Computed values

## Ru2Ir3Co2(001) in C2/m, #12, d_slab = 15.6 Å
HSE06 results
work function φ: 5.37 eV

## Na3Ca2BiO6(001) in Fddd, #70, d_slab = 5.0 Å
PBEsol results
electron affinity χ: 2.41 eV

## YInSe3 in R3m, #160, 2D sheet, 3 monolayers
PET-MAD-S 1.6+D3(BJ) (machine-learned potential) results
cleavage energy: 0.50 J/m^2

## Cu2HgSiS4 in I-42m
r2SCAN results
remark: without LO-TO splitting
highest optical phonon frequency at Γ: 504 1/cm

## CsRbY2Se4(11-20) in P-6m2, #187, d_slab = 6.3 Å
PBEsol results
electron affinity χ: 2.48 eV

## Hf3VS8 in P2/m, #10, neutral missing sulfur atom (Va_S) (site 3 of 4), calculated in a cell of 24 atoms
r2SCAN results
density of states within about 0.4 eV of the Fermi energy: 0.353 states/eV per atom
spin polarization ratio near the Fermi energy: 49.41 %
total magnetization of the cell: 1.442 μ_B
largest local magnetic moment (spin contribution): 1.383 μ_B

## Pt3Pd4Au in C2/m, neutral Au-on-Pt antisite (next to 8 Pd and 4 Pt), 32-atom cell, from the pure elements
OFR2 results
remark: doubtful: it includes the strain energy of another functional's geometry
formation enthalpy: 0.04 eV

## HfRhSi in Pnma, #62
TM results
formation energy from the elements: -1.16 eV/atom

## TbH2O2Cl in P2_1/m, #11
PBEsol results
remark: not the ground state
lattice parameter a: 6.211 angstrom
b lattice parameter: 3.600 angstrom
unit-cell edge length c: 6.531 angstrom
mass per unit volume: 5.407 g/cc
mean nearest-neighbor separation: 1.444 angstrom
conventional unit cell angle β: 106.2 deg
experiment: a = 6.152, b = 3.709, c = 6.659 Å (single crystal, 140 K, single-crystal X-ray diffraction, on the paper's own axes)

## SrSbAsO6(11-20) in P312, #149, d_slab = 10.2 Å
PBEsol results
γ_surf: 1.03 J/m^2

## La3Pt2AuIn3 in P-62m
r2SCAN+rVV10 results
volume per atom: 24.0 A^3/atom

## HfIrCoIn(110) in F-43m, #216, d_slab = 4.5 Å
PBEsol results
magnetic moment per atom: 0.00 Bohr magnetons per atom

## ZnSnSCl2 in Cmcm
rev-vdW-DF2 results
formation energy from the elements: -1.00 eV/atom

## LiAlSe2 in Pna21, (010) surface, 12.4 Å film
revTPSS results
electron affinity χ: 3.09 eV

## In2SeS in P6_3mc, #186, gallium at the indium position (Ga_In) (site 1 of 4), sublattice concentration 1/24
rVV10 results
energy of substitution: -0.14 eV

## HfTi2Sb in Cmcm, (110) surface, 7.6 Å film
HSE06 results
density of states within about 0.2 eV of the Fermi energy: 0.730 states/eV per atom

## hexagonal gallium monotelluride in P6_3/mmc, #194, nickel at the gallium position (Ni_Ga), sublattice concentration 1/16
rVV10 results
density of states within about 0.4 eV of the Fermi energy: 0.197 states/eV per atom

## GdPtP(11-20) in P-6m2, #187, d_slab = 4.1 Å
r2SCAN results
density of states within about 0.2 eV of the Fermi energy: 0.391 states/eV per atom
spin polarization ratio near the Fermi energy: 43.88 %
largest local magnetic moment (spin contribution): 6.808 μ_B

## Sn3Te2S4, 2D sheet
MACE-MPA-0 (machine-learned potential) results
highest Γ-point phonon frequency of the simulation cell: 268.7 1/cm

## PdGaO2(11-20) in R-3m, #166, d_slab = 8.8 Å
r2SCAN results
calculated band gap: 0.00 eV

## Ga2S2Te, 2D sheet
r2SCAN results
density of states within about 0.4 eV of the Fermi energy: 0.242 states/eV per atom

## Fe5GaAl4(110) in P4/mmm, #123, d_slab = 8.1 Å
HSE06 results
remark: doubtful
work function φ: 4.74 eV

## La7In in Fm-3m, neutral La vacancy (next to 2 In and 10 La), 32-atom cell
LDA results
density of states within about 0.4 eV of the Fermi energy: 1.357 states/eV per atom

## FeCo2Pt in P4mm, (110) surface, 7.4 Å film
MVS results
density of states within about 0.2 eV of the Fermi energy: 0.838 states/eV per atom
spin polarization ratio near the Fermi energy: -67.82 %
largest local magnetic moment (spin contribution): 3.197 μ_B